Calculated properties

We ran GGA-PBEsol on AlCoMnTa in F-43m and found that its volume is 12.7 Å³ per atom.

When TeMoO<sub>6</sub> in P4/mmm (at 1.5 GPa) is calculated with GGA-PBEsol, the volume is 13.6 Å³ per atom.

We ran EAM (force field) on FePd in P63/mmc and found that its volume is 13.3 Å³ per atom.

When SnTiO2Se in Pmm2 (at 10 GPa) is calculated with PET-MAD-S 1.6 (machine-learned potential), the volume is 15.0 Å³ per atom.

We ran DFT-LDA on ScSbSe<sub>2</sub>Te in P2/m and found that its volume is 26.6 Å³ per atom.

We ran PET-OMAD-S+D3(BJ) (machine-learned potential) on ordered GaTe<sub>0.5</sub>Se<sub>0.5</sub> in R3m and found that its volume is 25.4 Å³ per atom.

We ran DFT-LDA on RbMn2AsSe in I-4m2 (remark: not the ground state) and found that its volume is 25.2 Å³ per atom.

When ZnSnO<sub>2</sub> in P4mm (at 1.5 GPa) is calculated with r²SCAN+D3(BJ), the volume is 16.0 Å³ per atom.

We ran GGA-PBEsol on Ag2CuAl in P3m1 (+1.6% uniaxial strain along [11-20]) and found that its volume is 15.1 Å³ per atom.

We ran GGA-PBEsol on Zn<sub>6</sub>SeS<sub>2</sub>Te<sub>3</sub> in P31m and found that its volume is 24.0 Å³ per atom.

We ran MACE-MPA-0 (machine-learned potential) on PbGe<sub>7</sub> in I-42m and found that its volume is 25.3 Å³ per atom.

When nickelous oxide (NiO) in R-3m (ε<sub>biax</sub> = -2.4% in the (11-20) plane) is calculated with rigid-ion Morse (force field), the volume is 8.9 Å³ per atom. In the lab, unstrained NiO (Fm-3m) shows a volume of 9.11 Å³/atom (diffraction).

When Au<sub>5</sub>V<sub>4</sub> in I4/mmm is calculated with GGA-PBE, the volume is 16.1 Å³ per atom.

When Al<sub>2</sub>CTe in R3m (uniaxial [1-100] strain of -3%) is calculated with GGA-PBE, the volume is 19.3 Å³ per atom.

When NbBiPb<sub>2</sub>O<sub>6</sub> in Amm2 is calculated with r²SCAN+rVV10, the volume is 16.5 Å³ per atom.

We ran r²SCAN on wurtzite cadmium(II) telluride in P6<sub>3</sub>mc and found that its volume is 35.3 Å³ per atom. Experimentally, CdTe (F-43m) has a volume of 34.01 Å³/atom (diffraction).